At the GGA-PBE level, orthorhombic ordered Sn0.75Si0.25O2 (Pmmm, no. 47) (0% unlike-species pairs, Pmmm ordering) shows a cell volume per atom of 11.5 Å³ per atom.

According to GGA-PBEsol, BaSrTi2O6 (Pmm2) has a cell volume per atom of 12.3 Å³ per atom.

At the GGA-PBE level, hexagonal Mn3B3C (P63/mmc, no. 194) shows a cell volume per atom of 10.6 Å³ per atom.

At the rigid-ion Morse (force field) level, Li2TiO3 (C2/m) (C2/m order with 50% unlike pairs) shows a cell volume per atom of 9.1 Å³ per atom. In the lab, Li2TiO3 (C2/c) shows a volume of 8.86 Å³/atom (diffraction).

At the SevenNet-l3i5+D3(BJ) (machine-learned potential) level, tetragonal ordered In0.25Ga0.25Al0.5N (P-42m, no. 111) shows a cell volume per atom of 11.8 Å³ per atom.

At the GGA-PBE level, monoclinic Ni3Fe (C2/m, no. 12) shows a cell volume per atom of 11.1 Å³ per atom. In experiments on Ni3Fe (Pm-3m), the volume is 11.14 Å³/atom (diffraction).

At the r²SCAN level, Pb2Sn2O5Te (I422) (at 2 GPa) shows a cell volume per atom of 16.2 Å³ per atom.

According to r²SCAN, tetragonal Nb5Te4 (I4/m, no. 87) has a cell volume per atom of 22.1 Å³ per atom. Experiment gives Nb5Te4 (I4/m) a volume of 21.63 Å³/atom (diffraction).